With HSE, we obtain for ZrTiNi2Ge4 (space group P4mm) (at 20 GPa) an average volume per atom of 13.5 Å³ per atom. Calculations on Al5NP4 (space group Imm2) with GFN1-xTB (tight binding) yield an average volume per atom of 19.5 Å³ per atom. With HSE, we obtain for MnAlF5 (space group Immm) an average volume per atom of 12.3 Å³ per atom. Experimentally, MnAlF5 (Cmcm) has a volume of 12.03 Å³/atom (diffraction). Calculations on TlInBi2S4 (space group R-3m) ((2,2) superlattice) with mBEEF yield an average volume per atom of 27.2 Å³ per atom. Calculations on GaAl3N4 (space group P-43m) with vdW-DF2 yield an average volume per atom of 11.3 Å³ per atom. Calculations on NaGdSe2 (space group R-3m) (ε_biax = -2.4% in the (0001) plane) with GGA-PBEsol yield an average volume per atom of 24.7 Å³ per atom. Calculations on PtAl3 (space group P63/mmc) with PET-OMat-S (machine-learned potential) yield an average volume per atom of 16.4 Å³ per atom. With BEEF-vdW, we obtain for AgCuAl2 (space group Pmm2) an average volume per atom of 15.5 Å³ per atom. With PBEsol+D3(BJ), we obtain for MgLa2SiO6 (space group I4/m) (ε_biax = +2.4% in the (001) plane) an average volume per atom of 11.1 Å³ per atom. With HSE12, we obtain for KRhSe2 (space group R3m) (+3% biaxial strain in the (0001) plane) an average volume per atom of 23.6 Å³ per atom. Calculations on Hf2ZrIr6Pt3 (space group C2/m) (ε_biax = +1.5% in the (001) plane) with HSE yield an average volume per atom of 15.7 Å³ per atom. With r²SCAN, we obtain for La2LiCuZn4 (space group Amm2) an average volume per atom of 19.5 Å³ per atom. With r2SCAN+SOC, we obtain for Ta5Mo (space group P4/mmm) an average volume per atom of 17.6 Å³ per atom. Calculations on Al3As2Sb (space group P3m1) (at 1 GPa) with GGA-PBEsol yield an average volume per atom of 24.6 Å³ per atom. With HSE, we obtain for HfRu3B (space group Pm-3m) an average volume per atom of 13.5 Å³ per atom. Calculations on Ca4N2ClI (space group R-3m) (ε_biax = -1.2% in the (11-20) plane) with r2SCAN+D4 yield an average volume per atom of 20.3 Å³ per atom.